First-principles data

PBE run on RuMn₂P₂ (P4₂/nmc, No. 137) finished: magnetic moment = 1.02 μB per atom
r2SCAN+U run on MnKF₂ (Pmmm, No. 47) finished: density = 3.22 g/cm3, signed distance to the hull of all other phases (positive above) = 285 meV atom⁻¹
r2SCAN+rVV10 run on ordered CuI₀.₇₅Br₀.₂₅ (P4̄3m, No. 215) finished: average volume per atom = 25.6 Å³/atom
r²SCAN run on ZnOsSc (Cmcm, No. 63) finished: ΔEf = -0.40 eV atom⁻¹
vdW-DF3-opt2 run on SrCuScS3 (Cmcm) finished: magnetic moment = 0.00 μB per atom
r2SCAN+rVV10 run on AuAg₂LiCl₆ (P1̄, No. 2) finished: density = 4.76 g/cm3, signed distance to the hull of all other phases (positive above) = 31 meV atom⁻¹, E_coh = 2.84 eV atom⁻¹
r²SCAN run on rock-salt zirconium monophosphide finished: bulk modulus K = 142 GPa
r2SCAN with independent particles and HSE06's gap run on Li₂PO₂N (Cmc2₁, No. 36), gap: HSE06, wavelength: 589, thickness: 500 finished: high-frequency dielectric constant ε∞ in the independent-particle approximation = 2.84
r²SCAN run on RbNaBe2F6 (P21) finished: average volume per atom = 14.8 Å³/atom
PBE+U run on BiFeO3 (Pbam) finished: maximum local magnetic moment = 3.64 μB, μ_0M_s = 0.00 T, min(E_non-FM) − EFM = -281 meV per magnetic atom; vs expt.: BiFeO3 (R3c): saturation magnetisation 0.01488 T (film, 298 K, weak ferromagnetism, maximum field 2387 kA/m); BiFeO3 (R3c): ordered moment 3.9 μB (for Fe, give or take 0.2, including the spin that spreads onto neighbouring oxygen, at 5 K, by inelastic neutron scattering, on a single crystal)
r²SCAN run on trivanadium heptaoxide (C2, No. 5) finished: average volume per atom = 29.3 Å³/atom
r²SCAN run on ErBrF₂ (P4₂/mnm, No. 136) finished: average volume per atom = 21.7 Å³/atom
r²SCAN run on KBH3 (R-3m) finished: ΔEf = -0.42 eV atom⁻¹
r²SCAN run on Cu₂MgSi₂ (I4/mmm, No. 139) finished: ΔEf = -0.08 eV atom⁻¹
r²SCAN run on ZnNiZr₂B₂ (Amm2, No. 38) finished: bulk modulus K = 171 GPa
r²SCAN run on PbHgCa₆O₂ (Fm3̄m, No. 225) finished: average volume per atom = 22.5 Å³/atom
HSE06 run on BeCu₃I₅ (P1, No. 1) finished: calculated energy band gap = 3.59 eV
r2SCAN+D4 run on NbYN₂I₂ (C2/m, No. 12) finished: exfoliation energy normalised by in-plane area = 10.5 meV/Å²
r²SCAN run on NbLaK₂O₅ (P4/nmm, No. 129) finished: ΔEf = -2.88 eV atom⁻¹
PBE run on ReTi₂B₂ (P4/mbm, No. 127) finished: shear elastic modulus = 192.1 GPa, elastic modulus (E) = 460 GPa
r2SCAN+rVV10 run on PTeO₄F (P4/n, No. 85) finished: average volume per atom = 13.7 Å³/atom
r²SCAN run on Co₃FeN (Pm3̄m, No. 221) finished: maximum local magnetic moment = 3.29 μB, μ_0M_s = 1.81 T, magnitude of the spin polarisation P at the Fermi energy = 80 %, min(E_non-FM) − EFM = 103 meV per magnetic atom
r²SCAN run on ZrLa₂CaO₆ (P2₁, No. 4) finished: magnetic moment = 0.00 μB per atom
HSE06 run on aluminium orthophosphate (P4̄2m, No. 111) finished: calculated Eg (direct) = 7.57 eV